| compound | symmetry | case | functional | result | measured |
|---|---|---|---|---|---|
| Ga3Al3AgSr | P4mm | - | r2SCAN+SOC | D(E) averaged from about 0.4 eV below to about 0.4 eV above EF 0.250 states/eV per atom; mixing energy relative to SrAgAl6 and SrAgGa6 in the P4/mmm structure -27.08 meV atom⁻¹ | - |
| Ti3HfN | Pmn2_1 | neutral Ti vacancy (V_{Ti}) (13-fold site), 30-atom cell | r2SCAN | D(E) averaged from about 0.4 eV below to about 0.4 eV above EF 0.803 states/eV per atom | - |
| Ru2EuSi2 | I4/mmm | - | r2SCAN | D(E) averaged from about 0.4 eV below to about 0.4 eV above EF 1.281 states/eV per atom; near-EF spin polarization 70.18 %; GH 76.01 GPa; Young's modulus E in the Hill approximation 186.2 GPa; c11 243.6 GPa; c12 93.04 GPa | - |
| L12 GaFe3 | - | - | LDA | D(E) averaged from about 0.4 eV below to about 0.4 eV above EF 0.823 states/eV per atom; near-EF spin polarization -11.25 %; maximum site-projected spin moment 2.134 Bohr magnetons | GaFe3 (Fm-3m): ordered moment = 1.7 μB (for Fe) |
| monoclinic BiBaO3 | C2/m | W incorporated on the Bi sublattice (W_{Bi}) (site 2 of 2), 1 in 6 | PBEsol | D(E) averaged from about 0.4 eV below to about 0.4 eV above EF 0.098 states/eV per atom | - |
| Pt2ZrMg3 | Pmc2_1 | neutral Mg antisite on the Pt site (Mg_{Pt}) (next to 5 Mg and 4 Zr), 24-atom cell | PBEsol | D(E) averaged from about 0.4 eV below to about 0.4 eV above EF 0.527 states/eV per atom | - |
| CaRuRhC2 | I-4m2 | Pd substituting for Ru, 1 in 5 | PBEsol | D(E) averaged from about 0.4 eV below to about 0.4 eV above EF 0.298 states/eV per atom | - |
| GaMn4Ta | F-43m | neutral Ga vacancy (V_{Ga}), 24-atom cell | LDA | D(E) averaged from about 0.4 eV below to about 0.4 eV above EF 1.408 states/eV per atom; near-EF spin polarization 2.70 %; total spin moment per cell 0.885 Bohr magnetons; maximum site-projected spin moment 0.283 Bohr magnetons | - |
| HfZrAl4 | F-43m | - | LDA (VWN) | D(E) averaged from about 0.4 eV below to about 0.4 eV above EF 0.383 states/eV per atom | - |
| LaSnSe | P4/nmm | neutral Sn-on-La antisite, 24-atom cell | r2SCAN+SOC | D(E) averaged from about 0.4 eV below to about 0.4 eV above EF 0.423 states/eV per atom | - |
| La2MgSi2 | P4/mbm | Ce incorporated on the La sublattice (Ce_{La}), 1 in 12 | PBEsol | D(E) averaged from about 0.4 eV below to about 0.4 eV above EF 0.768 states/eV per atom; near-EF spin polarization 14.44 %; total spin moment per cell 0.337 Bohr magnetons; maximum site-projected spin moment 0.354 Bohr magnetons | - |
| ZnMgSr2 | P4/mmm | - | r2SCAN | D(E) averaged from about 0.4 eV below to about 0.4 eV above EF 0.769 states/eV per atom | - |
| Y5InSe4 | I4/m | neutral Y vacancy (next to 1 In and 5 Se), 30-atom cell | LDA | D(E) averaged from about 0.4 eV below to about 0.4 eV above EF 0.338 states/eV per atom | - |
| NbWAlC | P-3m1 | neutral Al-on-Nb antisite, 32-atom cell | r2SCAN | D(E) averaged from about 0.4 eV below to about 0.4 eV above EF 0.376 states/eV per atom | - |
| TiNiAl5 | R3m | - | AM05 | D(E) averaged from about 0.4 eV below to about 0.4 eV above EF 0.535 states/eV per atom | - |
| La5Ca3Se8 | R-3m | neutral Se vacancy (V_{Se}) (next to 3 Ca and 3 La), 32-atom cell | PBEsol | D(E) averaged from about 0.4 eV below to about 0.4 eV above EF 0.501 states/eV per atom | - |